Calculated properties

PET-OMAD-S (machine-learned potential) gives Sr2CaSbBr2Cl (P4/mmm) (remark: without LO-TO splitting) a top zone-centre optical mode of 194 cm^-1.

HSE06 hybrid DFT gives Ba2Zn (I4/mcm) (remark: without LO-TO splitting) a top zone-centre optical mode of 92 cm^-1.

DFT (PBEsol) predicts that Cd₂Mg₄Se₅Te (P1) (-1% uniaxial strain parallel to [001]) (remark: without LO-TO splitting) has a top zone-centre optical mode of 292 cm^-1.

DFT (PBEsol) predicts that delafossite CoO₂Pd (+1.5% uniaxial strain parallel to [1-100]) (remark: without LO-TO splitting) has a top zone-centre optical mode of 685 cm^-1. Experimentally, unstrained CoO2Pd (delafossite, R-3m) has a highest zone-centre phonon of 730 cm⁻¹ (single crystal).

r2SCAN meta-GGA gives GaV (Cmcm) (keeping the TaGa lattice) (remark: without LO-TO splitting) a top zone-centre optical mode of 258 cm^-1.

r²SCAN+D3(BJ) predicts that chromium silicon telluride (R-3) (+1.6% uniaxial strain parallel to [1-100]) (remark: without LO-TO splitting) has a top zone-centre optical mode of 517 cm^-1. Experiment gives CrSiTe3 (R-3) a highest zone-centre phonon of 518 cm⁻¹ (at a low temperature, by Raman spectroscopy, on a single crystal).

r²SCAN+D3(BJ) predicts that LiScO2 (I-42d) (remark: without LO-TO splitting) has a top zone-centre optical mode of 665 cm^-1.

HSE06 hybrid DFT predicts that Hf2TaC3 (P-3m1) (remark: without LO-TO splitting) has a top zone-centre optical mode of 675 cm^-1.

DFT (PBEsol) predicts that NiCuSb2 (P-3m1) (+2% biaxial strain in the (11-20) plane) (remark: without LO-TO splitting) has a top zone-centre optical mode of 217 cm^-1.

DFT (PBEsol) gives HfGa5 (Cmmm) (on the lattice of HfAl5) (remark: without LO-TO splitting) a top zone-centre optical mode of 203 cm^-1.

DFT (PBEsol) gives Ga₆InP₇ (R3m) (-1% (0001) biaxial strain) (remark: without LO-TO splitting) a top zone-centre optical mode of 390 cm^-1.

N12 predicts that YCuOSe (P4/nmm) (remark: without LO-TO splitting) has a top zone-centre optical mode of 527 cm^-1.

DFT (PBEsol) gives Cd₃HgSTe₃ (P3m1) (-1.5% strain along [11-20], no Poisson relaxation) (remark: without LO-TO splitting) a top zone-centre optical mode of 268 cm^-1.

MACE-MPA-0 (machine-learned potential) gives InO₈ScW₂ (P-3m1) (remark: without LO-TO splitting) a top zone-centre optical mode of 958 cm^-1.

HISS predicts that As₂Ge₂NbTi (P4mm) (remark: without LO-TO splitting) has a top zone-centre optical mode of 315 cm^-1.

r2SCAN meta-GGA predicts that AgBr₈CuGa₂ (C2) (at 6 gigapascals) (remark: without LO-TO splitting) has a top zone-centre optical mode of 293 cm^-1.

r2SCAN meta-GGA predicts that Cd₃Mg₂Te₅ (R3m) (remark: without LO-TO splitting) has a top zone-centre optical mode of 274 cm^-1.

PET-OMAD-S (machine-learned potential) gives PbHg3ZnTe5 (R3m) (remark: without LO-TO splitting) a top zone-centre optical mode of 174 cm^-1.

r2SCAN meta-GGA gives AsGeMgP (I2₁2₁2₁) (keeping the MgSnPAs lattice) (remark: without LO-TO splitting) a top zone-centre optical mode of 306 cm^-1.

r2SCAN meta-GGA predicts that Cd₄Se₅TeZn₂ (P3m1) (at 2 gigapascals) (remark: without LO-TO splitting) has a top zone-centre optical mode of 232 cm^-1.

DFT (PBEsol) predicts that InGa3P3As (R3m) (remark: without LO-TO splitting) has a top zone-centre optical mode of 366 cm^-1.

DFT-LDA predicts that calcium stannate (R3c) (remark: without LO-TO splitting) has a top zone-centre optical mode of 700 cm^-1.

HSE06 hybrid DFT gives IrY₃Zn₂ (P4/mmm) (remark: without LO-TO splitting) a top zone-centre optical mode of 186 cm^-1.

DFT (PBEsol) predicts that Be₂CdS₅Zn₂ (R3m) (at 4 gigapascals) (remark: without LO-TO splitting) has a top zone-centre optical mode of 650 cm^-1.